DFT results

Formula; Symmetry; System; Functional; Theoretical bandgap [eV]; measured
tetragonal AlTiN2; I-42d; -; PBEsol; 0.00; -
tetragonal SnAl2BaO6; I-42m; -; HSE06@PBE; 2.35; -
PFeNi2O6; R3; -; r2SCAN; 0.00; -
magnesite (MgCO3); -; -; GW (G₀W₀@PBE); 8.26; -
bromellite (BeO); -; -; HSE06; 9.51; band gap 10.6 eV
CoPt; Imm2; -; rSCAN; 0.00; CoPt (P4/mmm): band gap 0 eV (metallic, no gap)
trigonal WSSe; P-3m1; -; HSE06; 1.27; WSSe (P3m1): optical gap 1.9 eV (film, 1 layer, 0 K, photoluminescence)
cubic Cd3Na2Se4; P-43m; -; PBE+D3(BJ); 1.02; -
monoclinic AlIn2Cu3O6; C2/m; -; r2SCAN; 1.10; -
L12 Pd3Fe; Pm-3m; ε_biax = +2.4% in the (110) plane; PBEsol; 0.00; unstrained Pd3Fe (Pm-3m): band gap 0 eV (a metal, no gap)
SnSi7C8; P3m1; -; PBEsol+D3(BJ); 0.71; -
AlIn2N3; P-3m1; -; LDA; 1.39; -
ilmenite NaSbO3; R-3; -1.2% biaxial strain in the (0001) plane; HSE06@PBE; 4.50; unstrained NaSbO3 (ilmenite, R-3): band gap 3.6 eV
alpha-Ta2C; P-3m1; -1.2% biaxial strain in the (0001) plane; r2SCAN; 0.00; unstrained Ta2C (P-3m1): band gap 0 eV (a metal, no gap)
rhombohedral AlBiO3; R3m; at 7.5 GPa; PBE; 2.51; -
YScGaN3; Imm2; on the lattice of YScInN3; WC; 1.10; -
Cr2HfZrN4; P2/m; -; WC; 0.00; -
rhombohedral B2AsSb; R3m; +2% strain along [0001], no Poisson relaxation; HSEsol; 1.17; -
monoclinic Cd3ZnS4; Cm; P1 chemical order, 46% hetero-pairs; PBEsol; 1.25; -
trigonal Al2GaAs3; P3m1; -; PBEsol0; 2.26; -
monoclinic Al3YN4; Pm; -; HSE06@PBE; 3.41; -
SnSi3CGe3; Cm; -1.5% uniaxial strain along [010]; PBE; 0.00; -
hexagonal WAs2; P6222; -; HSE06; 0.00; -
vacancy-ordered double perovskite TiRb2Cl6; Fm-3m; -; PBEsol; 2.14; -